First-principles data

Compound; Space group; Case; Theory; Remark; Computed minimum direct band gap [eV]; experiment
CsPt₂Se₃; R3̄m; at 6 GPa; GGA-PBEsol; -; 0.717; -
PbHfO3; I4/m; +3% biaxial strain in the (001) plane; HSE06@PBE; -; 3.545; unstrained PbHfO3 (perovskite, Pbam): band gap 3.4 eV (optical measurement)
Na₂Te; P6₃/mmc; -; GW (G0W0 from PBE); -; 2.009; -
Hf₂ZrSnO₈; Cmmm; at 6 GPa; rSCAN; -; 3.392; -
Bi₆Te₅Se; P3m1; +1% uniaxial strain parallel to [11̄00]; HSE06@PBE; doubtful: the k-points may have missed a band edge, or a crossing of bands; 0.165; -
K₅CuSb₂; R3̄m; +2.4% (0001) biaxial strain; PBEsol0; -; 2.121; -
ordered SrZr₀.₅Ti₀.₅O₃; I4/m; at 4 GPa; r²SCANh; -; 3.984; -
Na₃SbO₃; I4̄3m; at 3 GPa; HSE06@PBE; -; 4.089; -
alpha-cristobalite SiO₂; -; -; r²SCANh; -; 7.149; SiO2 (P42/mnm): optical gap 8.75 eV (single crystal, 290 K, optical absorption threshold)
tetragonal BiOI; P4/nmm; -0.8% (001) biaxial strain; HSE06@PBE; -; 2.672; unstrained BiOI (P4/nmm): smallest direct gap 1.94 eV (298 K, optical absorption)
ordered In₀.₅Ga₀.₅Se₀.₅Te₀.₅; -; free-standing 2D crystal; HSE; -; 2.598; -
ordered In₀.₅Ga₀.₅N; R3m; -; HSE06@PBE; -; 1.175; In0.5Ga0.5N (alloy, wurtzite, P63mc): band gap 1.75 eV (film, 295 K, optical absorption)